## orthorhombic Mg2GeO4 (Imma, orthorhombic), -1% uniaxial strain along [001]
DFT-HSE06 results
calculated smallest valence-to-conduction band gap at the same k-point: 4.974 eV
ΔE vs. the undeformed cell: 0.610 meV/atom
uniaxial stress σ (positive in tension): -1.904 GPa
expt.: Mg2GeO4 (spinel, Fd-3m): optical gap = 5.1 eV (film, spectroscopic ellipsometry)

## orthorhombic ordered Sc0.5In0.5N (Cmmm, orthorhombic)
DFT-r2SCAN results
Hill-averaged shear modulus G_H: 122.2 GPa
Hill-averaged Young's modulus: 304.0 GPa
Poisson's ratio ν_H in the Hill approximation: 0.244
longitudinal wave speed c_L in a polycrystal: 7.485 km s⁻¹
transverse sound velocity v_t of the polycrystalline aggregate: 4.357 km s⁻¹

## trigonal ordered Ga0.5Al0.5Te0.5S0.5 (P3m1, trigonal), -2.4% biaxial strain in the (0001) plane
DD-r2SCANH results
calculated smallest valence-to-conduction band gap at the same k-point: 1.945 eV

## Pb2MgSn2S5 (R-3m)
DFT-PBEsol results
volume per atom: 23.4 Å³ per atom

## cubic SnPo (F-43m, cubic)
PBEsol+SOC results
E_f: 0.19 eV per atom

## triclinic Cu2HgBrCl2I (P1, triclinic)
PET-OMat-S (machine-learned potential) results
lowest zone-center optical phonon frequency (negative if imaginary): 30.74 cm^-1

## orthorhombic ordered Ga0.5Al1.5NP (Cmm2, orthorhombic)
DFT-PBEsol results
E_f: -0.62 eV per atom

## tetragonal Ag4TiS4 (I-42m, tetragonal)
DFT-PBEsol results
hole effective mass (harmonic mean over directions): 1.193 mₑ
Hill-averaged shear modulus G_H: 14.66 GPa
Hill-averaged Young's modulus: 40.51 GPa
elastic tensor component C11: 100.1 GPa
elastic tensor component C12: 54.00 GPa
elastic tensor component C13: 45.29 GPa

## tetragonal LaNbO4
DFT-HSE06 results
calculated smallest valence-to-conduction band gap at the same k-point: 5.949 eV
expt.: LaNbO4 (C2/c): optical gap = 4.35 eV (from a fit that allows for excitons, at an unstated temperature, by diffuse reflectance, on a powder)

## orthorhombic MgGeF4 (Amm2, orthorhombic)
DFT-PBEsol results
hole effective mass (harmonic mean over directions): 2.130 mₑ

## rhombohedral ordered Al0.8Ga0.2P0.2As0.8 (R3m, rhombohedral)
PET-MAD-S 1.6 (machine-learned potential) results
E_f: -0.60 eV per atom

## tetragonal Fr2RbH3 (I4/mmm, tetragonal)
HSEsol+SOC results
calculated bandgap energy: 2.86 eV